1. LiYCl4 (#12), -1% uniaxial strain along [010]: HSE06+D3 lowest optical phonon at the zone centre (negative if imaginary) 70.19 cm⁻¹
2. MoB4 (#194): PBEsol elastic constant C33 932.5 GPa, elastic constant C44 194.3 GPa, Poisson's ratio (Hill average) 0.196, longitudinal speed of sound in a polycrystal 10.18 km/s, transverse speed of sound in a polycrystal 6.258 km/s, elastic Debye temperature 1022 K
3. Sr3Zn3BiAs2H3 (#146): PET-OMAD-S (machine-learned potential) formation energy -0.65 eV/atom
4. Mg2CdNi3Zn2 (#71): r2SCAN density 6.989 g/cm³, mean distance to the nearest neighbour 2.561 Å, lattice constant a 3.389 Å, lattice constant b 4.050 Å, lattice constant c 16.19 Å, mean distance from the Ni site to its 12 nearest neighbours 2.722 Å
5. fergusonite YTaO4 (#15): PET-OMAD-S (machine-learned potential) volume 12.1 Å³/atom [observed: YTaO4 (P2/c): volume = 12.21 Å³/atom (diffraction)]
6. In2AlGaN3P (Cm): HSE06 density of states within about 0.2 eV of the Fermi level 0.045 states/eV per atom
7. KBiS2 (#164): r2SCAN volume 27.6 Å³/atom [observed: KBiS2 (R-3m): volume = 27.18 Å³/atom (293 K, diffraction)]
8. HgZn3S3Se (#160): HSE06 lattice constant a 3.965 Å, lattice constant c 39.07 Å, density 5.356 g/cm³, mean distance to the nearest neighbour 2.376 Å
9. delafossite AgGaO2 (#166), +1.5% uniaxial strain along [1-100]: PBEsol energy relative to the unstrained cell 1.435 meV/atom, uniaxial stress, positive in tension 2.957 GPa
10. Hf3BN2 (#71), -2.25% biaxial strain in the (001) plane: r2SCAN+rVV10 density of states within about 0.2 eV of the Fermi level 0.220 states/eV per atom, energy relative to the unstrained cell 22.16 meV/atom, mean in-plane stress, positive in tension -13.33 GPa
11. Ba2AgSbO6 (#87): PBEsol formation energy -1.78 eV/atom
12. Mg2PbSiSb4 (I-4), +1.6% biaxial strain in the (001) plane: PBEsol volume 33.1 Å³/atom
13. Cs3RhF6 (R-3): PET-MAD-S 1.6 (machine-learned potential) elastic constant C44 15.62 GPa, Poisson's ratio (Hill average) 0.380, longitudinal speed of sound in a polycrystal 3.132 km/s, transverse speed of sound in a polycrystal 1.376 km/s, elastic Debye temperature 167.0 K
14. MnCo (Pm-3m), +1.2% biaxial strain in the (110) plane: r2SCAN calculated band gap 0.00 eV
15. Pd8B3C (#89), on the lattice of Co8B3C: SevenNet-l3i5 (machine-learned potential) lowest optical phonon at the zone centre (negative if imaginary) -249.7 cm⁻¹
16. Ta3Ag (Pm-3n): r2SCAN density 15.21 g/cm³, mean distance to the nearest neighbour 2.686 Å, lattice constant a 5.218 Å, mean distance from the Ag site to its 12 nearest neighbours 2.917 Å
17. Hf4RuCo (I422): PBEsol lowest optical phonon at the zone centre (negative if imaginary) 68.31 cm⁻¹
18. MgHgS2 (#141), on the lattice of MgCdS2: GAM density of states within about 0.2 eV of the Fermi level 0.123 states/eV per atom
19. AlB3N4 (P-4m2), +3% uniaxial strain along [110], other dimensions held: vdW-DF3-opt1 calculated band gap 3.19 eV
20. Hf3Rh3Ni2B (#189): r2SCAN lattice constant a 6.912 Å, lattice constant c 3.072 Å, density 12.71 g/cm³, mean distance to the nearest neighbour 2.437 Å, mean distance from Hf to its 13 nearest neighbours 2.824 Å
21. Li2O (P42/mnm), -3.6% biaxial strain in the (110) plane: HSE06+BSE binding energy of the lowest direct exciton 0.660 eV, refractive index at 589 nm with excitons 1.842 [observed: unstrained Li2O (Fm-3m): refractive index = 1.644 (at 589.3 nm, 293 K)]
22. Ni5SiAs (#123), +0.5% uniaxial strain along [001]: PBEsol lowest optical phonon at the zone centre (negative if imaginary) 148.3 cm⁻¹
23. W2Ga (#140): HSE12s density of states within about 0.2 eV of the Fermi level 0.453 states/eV per atom
24. RuNi3Si8 (Pm-3m): MACE-MPA-0 (machine-learned potential) (remark: without LO-TO splitting) highest zone-center phonon 385 cm-1